Simulation summary

Compound & Space group & lab value & Method & Volume per atom [Å3/atom] \\
\hline
BeHfB & P6$_3$/mmc & - & r2SCAN & 11.2 \\
KFeO(SO4) & Cc & - & r2SCAN & 14.3 \\
Sr$_2$PI$_2$ & C2/m & - & r2SCAN+rVV10 & 35.6 \\
Co$_9$O$_8$Cl$_2$ & P-4m2 & - & r2SCAN & 13.1 \\
CrPdKF$_6$ & P4/nmm & - & r2SCAN+U & 15.0 \\
Cr$_2$ScRbO$_8$ & C2/m & - & r2SCAN & 17.1 \\
NiCoFe$_2$ & Pm-3m & - & r2SCAN & 11.4 \\
L12 ZrIr3 & Pm-3m & volume 15.29 Å³/atom (diffraction) & r2SCAN & 15.5 \\
Pb$_2$K$_2$S$_3$ & I2$_1$3 & - & r2SCAN+rVV10 & 29.8 \\
Ni$_6$NbHf & P-6m2 & - & r2SCAN & 12.3 \\
Ni$_2$PaB$_2$ & C2/c & - & r2SCAN & 12.0 \\
CuZr$_2$ & I4/mcm & CuZr2 (I4/mmm): volume 19.33 Å³/atom (diffraction) & PBE & 19.2 \\
Ir$_3$GdB$_2$ & P6/mmm & - & r2SCAN & 13.4 \\
MoAgNaO$_4$ & Cmcm & - & r2SCAN & 14.8 \\
HgCdP4N8 & C2 & - & r2SCAN & 11.3 \\
RbMnO2 & Cmcm & - & r2SCAN+rVV10 & 18.6 \\